DFT results

We ran rev-vdW-DF2 on Zn2CrS4 in Ama2 and found that its ΔEf is -0.48 eV per atom.

We ran r2SCAN meta-GGA on La4Co2Cu in R-3m and found that its V/N is 24.8 A^3/atom.

In experiments on La2MoO6 (I-42m), the band gap is 3.65 eV (powder, absorption edge from reflection spectrum). We ran DFT (PBEsol) on La2MoO6 in I-42m and found that its calculated energy gap is 3.56 eV.

We ran r2SCAN meta-GGA on HgZn3S4 in P3m1 (remark: doubtful) and found that its static k value is 10.8.

When RuSb4 in C2221 is calculated with SevenNet-l3i5 (machine-learned potential), the frequency of the lowest Γ-point optical mode (negative values denote imaginary frequencies) is 46.68 cm-1.

We ran r2SCAN meta-GGA on Mn3FeHg2Al2 in Fmmm and found that its DOS within ~0.2 eV of EF is 0.512 states/eV per atom, its DOS spin polarization near EF is -40.38 % and its maximum local spin moment is 3.938 μ_B.

When Ag2ZnSiO4 in I-4 is calculated with DFT (PBEsol), the ΔEf is -1.45 eV per atom.

When monoclinic SrBiO3 (+3% biaxial strain in the (010) plane) is calculated with DFT (PBEsol), the lowest photon energy hν with α ≥ 10 μm⁻¹ is 1.055 eV, the reflectance at 589 nm is 15.99 %, the real refractive index (589 nm) is 2.265, the extinction coefficient at 589 nm is 0.353, the real refractive index (193 nm) is 1.582 and the extinction coefficient at 193 nm is 1.378.

Experimentally, Fe3Si (Fm-3m) has a = 5.653 Å and a density of 7.181 g/cm³ (X-ray). We ran r2SCAN meta-GGA on Fe3Si in Fm-3m and found that its a-axis length is 5.619 angstrom, its calculated density is 7.322 g/cm3 and its average nearest-neighbor distance is 2.433 angstrom.

We ran LDA (VWN) on VTe2 in R3m (at 1.5 GPa) (remark: doubtful: differences from other cells or methods may come from unequal k-meshes, smearings or other settings) and found that its DOS within ~0.2 eV of EF is 0.860 states/eV per atom, its DOS spin polarization near EF is -18.19 % and its maximum local spin moment is 0.505 μ_B.

In the lab, MoN (P63mc) shows a volume of 10.01 Å³/atom (diffraction). We ran MS1 on MoN in P63/mmc and found that its V/N is 10.0 A^3/atom.

When RbNaRhF6 in P312 is calculated with HSE06 hybrid DFT, the elastic stiffness c11 is -100.3 GPa, the elastic stiffness c12 is 158.0 GPa, the elastic stiffness c13 is 14.85 GPa, the elastic stiffness c33 is 27.72 GPa, the elastic stiffness c44 is 12.35 GPa and the maximum local spin moment is 0.696 μ_B.

We ran r2SCAN+SOC on BaIrO2 in Cmcm (+1% biaxial strain in the (010) plane) and found that its DOS within ~0.2 eV of EF is 0.412 states/eV per atom, its elastic strain energy is 1.862 meV/atom and its average in-plane stress (σxx + σyy)/2 (tensile > 0) is 1.630 GPa.

When TaW6Mo in P4/mmm is calculated with rev-vdW-DF2, the calculated energy gap is 0.00 eV.

When TaSnSSe3 in P3m1 is calculated with DFT-LDA, the DOS within ~0.2 eV of EF is 0.386 states/eV per atom.

As measured, unstrained Ca3GeO (Pm-3m) has a volume of 21.14 Å³/atom (diffraction). When Ca3GeO in Imma (+2.25% uniaxial strain along [010]) is calculated with DFT (PBEsol), the V/N is 20.7 A^3/atom.

When V3CrN4 in R-3m is calculated with DFT (PBEsol), the V/N is 8.5 A^3/atom.

When NbV7B8 in C2 (+1% biaxial strain in the (001) plane) is calculated with r2SCAN meta-GGA, the a-axis length is 4.318 angstrom, the lattice parameter b is 16.45 angstrom, the unit-cell edge length c is 4.262 angstrom, the calculated density is 5.879 g/cm3, the average nearest-neighbor distance is 2.029 angstrom and the d_min(Nb–first shell) is 2.280 angstrom.

We ran PET-OMat-S (machine-learned potential) on H2V2O5 in C2/m (+2.4% biaxial strain in the (001) plane, other dimensions held) and found that its elastic strain energy is 10.30 meV/atom and its average in-plane stress (σxx + σyy)/2 (tensile > 0) is 6.593 GPa.

When La3GdIn4 in P4/mmm is calculated with PET-OMat-S (machine-learned potential), the bulk modulus B0 is 48 GPa.

We ran LAK on VNi5Cu2 in I4/mmm and found that its DOS within ~0.2 eV of EF is 0.687 states/eV per atom.

When PbMo6C3Ge4 in R3m is calculated with r2SCAN meta-GGA, the DOS within ~0.4 eV of EF is 0.694 states/eV per atom.

We ran DFT-LDA on AgAuN2O6 in P2 (at 4 GPa) and found that its effective mass of electrons is 1.69 m₀.

When Mn2HfTeO8 in Cmmm (spins ferromagnetic) is calculated with DFT (PBEsol), the a-axis length is 6.516 angstrom, the lattice parameter b is 6.572 angstrom, the unit-cell edge length c is 6.237 angstrom, the calculated density is 6.764 g/cm3 and the average nearest-neighbor distance is 1.948 angstrom.